Computed values

With r²SCAN, we obtain for Co5Al3 (Cmmm) a shear modulus of elasticity of 115 GPa and a Young's modulus of 287 GPa.
Calculations on the Sr2Pd3Bi5 (110) surface (Ibam) with r2SCAN+rVV10 yield a surface energy of 0.6 J m⁻².
With r²SCAN, we obtain for CaSc3AsSe3 (Pm-3m) a minimum plasma energy over polarizations of 4.25 eV, a plasma frequency anisotropy ωp,mid/ωp,max along the principal axes of 1, an integrated solar absorptance A_sol of an optically flat surface of 59 %, a visible light transmittance of a film 200 nm thick of 6 %, a −Re(ε)/Im(ε) at a wavelength of 555 nm of 0.00 and a reflectance (555 nm) of 19 %.
Calculations on the (10-10) surface of ScNbGaC (P-6m2) with r²SCAN yield a surface energy of 1.7 J m⁻².
With HSE06, we obtain for CuPt-ordered GaAlAs2 (R3m) a maximum directional lattice thermal conductivity κ_lat at T = 300 K (BTE with HSE06 force constants) of 46.56 W/(m·K) and an increase in lattice thermal conductivity on isotopic purification at 300 K (HSE06) of 1.89 %.
With r²SCAN, we obtain for the Lu2NS (10-11) surface (P63/mmc) a surface energy of 1.4 J m⁻².
Calculations on Ta2Se2S (P21/m) with r²SCAN yield a crystal density of 9.33 g/cm³, an energy above the lowest-energy combination of other phases of 28 meV/atom, a cohesive energy (E_coh) of 5.74 eV per atom and a total density of states (TDOS) at EF of 0.45 per eV per atom.
Calculations on the (30-31) surface of ScHf3 (P63/mmc) with r²SCAN yield an E_vac − EF of 3.7 eV.
With r²SCAN, we obtain for CsAu2Sn2 (C2/m) a 300 K resistivity of 8-nm-wide square nanowires calculated with the r²SCAN functional of 42.0 micro-ohm cm.
With Slack's formula on r2SCAN+U's elastic constants, we obtain for Ba2MgCoV2F14 (C2/c) a phonon thermal conductivity at T = 300 K (Slack model) of 0.6 W/(m·K).
Calculations on stannite Cu2ZnSiTe4 (I-42m) with HSE06 with independent particles yield an ion-clamped IPA dielectric constant computed on HSE06 bands of 8.79 and an α_HSE06(248 nm) of 105.04 per μm.
With Meep, on r2SCAN, we obtain for La4Ni2InB6 (R-3m) a WGP extinction ratio at 248 nm of 26.7 dB and a 248 nm transmittance as a wire-grid polarizer of 46 %.
With r2SCAN+rVV10, we obtain for PdSnAs (P21/c) a spin polarization P of the electric current (P < 0 for minority spin) of 0.00 %, a Fermi velocity (RMS average) of 5.94 10⁵ m/s, a minimum plasma energy ħω_p over all directions of 2.25 eV, a resistivity × mean free path (ρλ) of 42.6 10⁻¹⁶ Ω m², a ρ × λ (best axis) of 27.0 10⁻¹⁶ Ω m² and a ρλ along the worst axis of 61.1 10⁻¹⁶ Ω m².
With r²SCAN, we obtain for Bi3SbTe6 (R3m) a calculated Kane energy at the minimum direct band gap of 0.39 eV.
Calculations on Mg6VO8 (I4/mmm) with r2SCAN+U yield a total magnetic moment per atom of 0.0 μ_B/atom.
Calculations on LiCaNi2P2 (P-3m1) with r2SCAN+rVV10 yield a plasma frequency anisotropy ωp,mid/ωp,max along the principal axes of 1, an integrated solar absorptance A_sol of an optically flat surface of 44 %, a visible light transmittance of a film 10 nm thick of 53 %, a −Re(ε)/Im(ε) at a wavelength of 633 nm of 0.25, a reflectance (633 nm) of 42 % and a difference in reflectivity between polarization directions at a wavelength of 633 nm of 22 points.
With r2SCAN+U, we obtain for MgFe2O4 (magnesium ferrite) (Fd-3m) a total magnetic moment per atom of 0.0 μ_B/atom. In the lab, MgFe2O4 (Fd-3m) shows a saturation moment per atom of 0.157 μB (spinel, 0 K).
Calculations on CaSb4Te7 (P-3m1) with r2SCAN+rVV10 yield a crystal density of 5.98 g/cm³, an energy above the lowest-energy combination of other phases of 21 meV/atom and a cohesive energy (E_coh) of 2.98 eV per atom.
With HSE06, we obtain for Ni4CoO8 (C2/m) (remark: without LO-TO splitting) a highest Γ-point phonon frequency of 697 1/cm.
Calculations on Li2Se2 (lithium diselenide) (P63/mmc) with r²SCAN yield a formation energy of -1.0 eV per atom.
Calculations on Sc2O3 (scandium oxide) (R-3c) with r²SCAN yield a crystal density of 3.92 g/cm³, an energy above the lowest-energy combination of other phases of 37 meV/atom and a cohesive energy (E_coh) of 7.14 eV per atom. Measurements on Sc2O3 (Ia-3) find a density of 3.864 g/cm³ (powder, given as specific gravity) and a cohesive energy of 7.07 eV per atom (heats of formation).
With HSE06, we obtain for NaSr2AlP3 (C2/m) a calculated energy band gap of 1.0 eV.
Calculations on Ti3Mn (Fm-3m) with r2SCAN+rVV10 yield a K0 of 91 GPa.
Calculations on Li2TiTeO6 (Pnn2) with HSE06 yield a calculated minimum direct band gap of 4.24 eV and a calculated band-gap energy (incl. SOC) of 4.24 eV. In the lab, Li2TiTeO6 (Pnn2) shows a band gap of 3.67 eV.